optB88-vdW predicts that Hf2SiGe (space group C2/m) has a ΔEf of -0.42 eV atom⁻¹.
MACE-MPA-0 (machine-learned potential) gives Ca3Cu3SbPAs (space group P-6) a ΔEf of -0.63 eV atom⁻¹.
revPBE+D3(BJ)+U predicts that CdZnTe2 (space group R3m) has a theoretical Eg^dir of 1.040 eV.
DFT-PBE predicts that Mg4ZnO5 (space group R-3m) has an electron band mass of 0.36 m0.
TPSS predicts that a sheet of BiInSe3 (+3% biaxial strain in its plane) (remark: doubtful) has an ionisation energy of 5.97 eV.
DFT-PBE predicts that ScP (space group F-43m) has a V/N of 26.0 Å³/atom. When ScP (Fm-3m) is measured, the volume is 18.74 Å³/atom (diffraction).
PBE+D3(BJ) gives Cd2ZnSe3 (space group I-4m2) a ΔEf of -0.58 eV atom⁻¹.
DFT-PBEsol gives NiPb3P4 (space group I-42m) a ΔEf of 0.12 eV atom⁻¹.
DFT-PBE predicts that Al2AsBi (space group P3m1) (on the lattice of Al2AsSb) has a mean nearest-neighbor separation of 2.529 angstrom and a mean distance between the bismuth site and the 4 closest atoms of 2.673 angstrom.
DFT-PBEsol gives Ca2TiSiO6 (space group P4/mmm) (uniaxially strained by -0.5% along [110]) a unit cell dimension a of 3.740 angstrom, a unit-cell edge length c of 7.345 angstrom, a volumetric mass density of 4.075 g/cm3, a mean nearest-neighbor separation of 1.962 angstrom, a shortest O nearest-neighbour distance of 1.719 angstrom and a longest O–X distance (X = first-shell neighbor) of 1.870 angstrom.
r2SCAN+D3(BJ) predicts that zinc-blende SiC has a theoretical energy band gap of 1.72 eV. In the lab, it shows a band gap of 2.36 eV (3C, 298 K).
DFT-PBEsol gives Pt3Pd (space group Cmmm) (uniaxially strained by +0.5% along [100]) a V/N of 14.9 Å³/atom.